Calculations on NbNiBe2 (space group R-3m) with DFT-r2SCAN yield a formation energy from the elements of -0.3 eV per atom.
With PBEsol, at 300 K with vibrations, we obtain for SrVTcB6 (space group Imm2) a PBEsol volume at 300 K including vibrational effects of 10.10 Å^3/atom.
Calculations on CdGe2O5 (space group P-1) with DFT-HSE06 yield a calculated energy band gap of 3.6 eV.
Calculations on CsFeMoF6 (space group C2) with r2SCAN+U yield a formation energy from the elements of -2.7 eV per atom.
Calculations on MgZnTi2O6 (space group R3) with an optimally tuned hybrid (PBE-based, with a spin-orbit correction) yield a calculated lowest direct band gap minus fundamental band gap from the optimally tuned hybrid of 0.07 eV.
With DFT-r2SCAN, we obtain for HfCoC2 (space group P4/nmm) a formation energy from the elements of -0.3 eV per atom.
Calculations on EuNiGaAl3 (space group Cmcm) with DFT-r2SCAN yield a shear modulus μ of 61.3 GPa and a Young's modulus E of 146 GPa.
With DFT-r2SCAN, we obtain for CsKFe2S4 (space group C2) a mean atomic volume of 28 Å^3/atom.
Calculations on RbNiO2 (space group Ima2) with r2SCAN+U yield a calculated energy band gap of 1.8 eV.
With DFT-r2SCAN, we obtain for ZrIrP (space group Pnma) a formation energy from the elements of -1.3 eV per atom.
Calculations on RbAgCl2 (space group P4/nmm) with HSE06 under pressure (with r2SCAN+rVV10's cells and pressures) yield a HSE06 volume deformation potential of the minimum direct band gap of -1.92 eV.
With DFT-r2SCAN, we obtain for V4CoOsBe2 (space group Pm) a net magnetic moment μ of 0.0 μB/atom.
With r2SCAN+U, we obtain for Bi2MoO6 (space group Pca21) a mean atomic volume of 14 Å^3/atom. In experiments on Bi2MoO6 (Pca21), the volume is 13.62 Å³/atom (diffraction).
With HSEsol, we obtain for Si2As2Se7 (space group Imm2) a net magnetic moment μ of 0.0 μB/atom.
Calculations on NaCl-type BaPo with DFT-r2SCAN yield a calculated energy band gap of 1.8 eV.
Calculations on CaMgAg (space group Pnma) with DFT-PBE yield a calculated density of 3.77 g cm⁻³, a ΔE vs. competing phases of -49 meV atom⁻¹, a cohesive energy (E_coh) of 2.28 eV per atom and a DOS at E_F of 0.54 per eV per atom.
With DFT-HSE06, we obtain for Ti2IBr3 (space group Pmn21) a calculated energy band gap of 2.4 eV.
With DFT-r2SCAN, we obtain for ScTiNb2CN3 (space group P3m1) a mean atomic volume of 11 Å^3/atom.
Calculations on Sc3Cr2O3Cl9 (space group P-3) with r2SCAN+rVV10 yield a shear modulus μ of 18 GPa and a Young's modulus E of 46 GPa.
With DFT-HSE06, we obtain for PbFCl-type NdSF (remark: 4f levels left out) a calculated smallest valence-to-conduction band separation at the same k-point of 2.07 eV. Experimentally, it has a smallest direct gap of 2.68 eV (optical).
Calculations on Mn3Co8Si5 (space group Pm-3m) with DFT-r2SCAN yield a formation energy from the elements of -0.5 eV per atom.
With DFT-r2SCAN, we obtain for MnRuSb (space group F-43m) a net magnetic moment μ of 0.0 μB/atom.
With DFT-r2SCAN, we obtain for K3CuTe2O9 (space group Cmcm) a mean atomic volume of 13 Å^3/atom.
With DFT-HSE06, we obtain for kesterite Ag2CdSnSe4 a calculated smallest valence-to-conduction band separation at the same k-point of 0.88 eV.
Calculations on RbTaTeO6 (space group Imma) with DFT-r2SCAN yield a mean atomic volume of 15 Å^3/atom.
With DFT-r2SCAN, we obtain for Na2Al2O(BO3)2 (space group P-31c) a mean atomic volume of 12 Å^3/atom. When it is measured, the volume is 11.78 Å³/atom (diffraction).
With r2SCAN+U, we obtain for FeSc2AlO6 (space group P-6m2) a mean atomic volume of 11 Å^3/atom.
With r2SCAN+U+rVV10, we obtain for YMnO3 (space group Cc) a maximum atomic magnetic moment μ_max of 3.42 μ_B, a saturation magnetic polarisation J_s of 0.82 T, an absolute spin polarisation at the Fermi level of 100 % and a lowest energy among non-FM spin configurations, referenced to FM of 58 meV per magnetic atom. Experimentally, YMnO3 (hexagonal YMnO3 type, P63cm) has an ordered moment of 3.5 μB (for Mn, neutron diffraction). Experimentally, YMnO3 (hexagonal, P63cm) has a saturation moment per atom of 0.04 μB (in a saturating field, average per Mn over oxygen-deficient strained film on Al2O3 with coexisting ferromagnetic and antiferromagnetic regions, SQUID magnetometry).
With DFT-PBE, we obtain for Zr2CrCd3 (space group Pc) a maximum atomic magnetic moment μ_max of 3.66 μ_B, a saturation magnetic polarisation J_s of 0.00 T, an absolute spin polarisation at the Fermi level of 0.0 % and a lowest energy among non-FM spin configurations, referenced to FM of -278 meV per magnetic atom.
Calculations on VOF2 (space group P4mm) (bands: r2scan) with DFT-r2SCAN yield a bandwidth W of the frontier d band of 5.75 eV, a dominant hopping parameter t for the frontier d bands of 0.599 eV, an electronic dimensionality from the connectivity of the dominant hopping integrals of 3 and a variation in orbital energy among the frontier d orbitals of 3.21 eV.
Calculations on BeAl2O4 (space group Fd-3m) with DFT-PBE yield a shear modulus μ of 150 GPa and a Young's modulus E of 362 GPa. Measurements on BeAl2O4 (Pnma) find a Young's modulus of 446 GPa. Measurements on BeAl2O4 (olivine, Pnma) find a shear modulus of 158.58 GPa (298 K, Hill average from single-crystal constants, ultrasonic pulse).
With r2SCAN+rVV10, we obtain for BaCuN (space group C2/c) a mean atomic volume of 20 Å^3/atom. As measured, BaCuN (C2/c) has a volume of 20.67 Å³/atom (diffraction).